DFT results

Calculations on cubic Ir$_{3}$W (space group Pm-3m) with r2SCAN yield a volume of 14.6 Å³ per atom. Experimentally, Ir3W (P63/mmc) has a volume of 14.35 Å³/atom (diffraction).